Calculated properties

With PBE+U, we obtain for Cu$_{4}$SO in #215 a V/N of 16.4 A^3/atom. In experiments on Ti2N (I41/amd), the volume is 12.58 Å³/atom (diffraction). With PET-MAD-S 1.6 (machine-learned potential), we obtain for δ′-dititanium nitride in #141 a V/N of 12.6 A^3/atom. With r2SCAN, we obtain for Sc$_{2}$GeHfO$_{7}$ in #8 a V/N of 13.5 A^3/atom. Calculations on ordered PbSe$_{0.125}$S$_{0.375}$Te$_{0.5}$ in #166 with MACE-MPA-0 (machine-learned potential) yield a V/N of 31.7 A^3/atom. Experimentally, Pt2Si (I4/mmm) has a volume of 15.49 Å³/atom (diffraction). Calculations on Pt2Si in I4/mmm with PBE yield a V/N of 15.8 A^3/atom. With PBE, we obtain for CuPt-ordered In$_{0.5}$Ga$_{0.5}$Sb a V/N of 33.3 A^3/atom. Calculations on GaAlAsP in P3m1 with MACE-MPA-0+D3(BJ) (machine-learned potential) yield a V/N of 21.5 A^3/atom. Calculations on CuAgCr$_{2}$Ti$_{2}$S$_{8}$ in #44 with r2SCAN yield a V/N of 18.3 A^3/atom. In experiments on La (Fm-3m), the volume is 37.03 Å³/atom (diffraction). With PET-OMat-S (machine-learned potential), we obtain for fcc lanthanum a V/N of 36.6 A^3/atom. With PBE, we obtain for Mg$_{3}$O$_{2}$Se in #164 a V/N of 13.1 A^3/atom. As measured, KNaTe (Pnma) has a volume of 33.78 Å³/atom (diffraction). With BLYP, we obtain for KNaTe in #62 a V/N of 36.5 A^3/atom. As measured, GaP (F-43m) has a volume of 20.24 Å³/atom (diffraction). Calculations on gallium(III) phosphide with rSCAN yield a V/N of 20.5 A^3/atom. As measured, CuHf2 (I4/mmm) has a volume of 18.64 Å³/atom (diffraction). Calculations on CuHf$_{2}$ in #12 with SevenNet-l3i5 (machine-learned potential) (remark: doubtful: it relaxed to a cell whose proportions differ from the given one's by over 8%) yield a V/N of 18.9 A^3/atom. Calculations on YScAl$_{2}$N$_{4}$ in #47 with PBEsol yield a V/N of 10.9 A^3/atom. With WC, we obtain for NaHg2SI in P4/mmm a V/N of 29.4 A^3/atom. With PBE, we obtain for AlV$_{3}$ in #225 a V/N of 13.9 A^3/atom. With PET-OMat-S (machine-learned potential), we obtain for Zr2RuFeSe2 in R3m a V/N of 17.8 A^3/atom. Calculations on In3Al2P5 in Imm2 with PET-MAD-S 1.6 (machine-learned potential) yield a V/N of 23.5 A^3/atom. As measured, CsPbI3 (Pnma) has a volume of 44.51 Å³/atom (295 K, diffraction). Calculations on cubic caesium lead iodide with PBEsol yield a V/N of 48.7 A^3/atom. Calculations on ordered Hf$_{0.5}$Ti$_{0.5}$O$_{2}$ in #109 with PBE yield a V/N of 11.6 A^3/atom. With PBE, we obtain for Mg2STe in P-6m2 a V/N of 22.3 A^3/atom. In experiments on FeSe2 (Pnnm), the volume is 16.61 Å³/atom (diffraction). Calculations on pyrite-type iron diselenide with PBEsol yield a V/N of 15.3 A^3/atom. Experimentally, GeO2 (P42/mnm) has a volume of 9.23 Å³/atom (diffraction). Calculations on germanium oxide in #141 with SevenNet-0 (machine-learned potential) yield a V/N of 21.3 A^3/atom. With PBE, we obtain for W$_{3}$Mo$_{2}$Ru in #38 a V/N of 15.8 A^3/atom.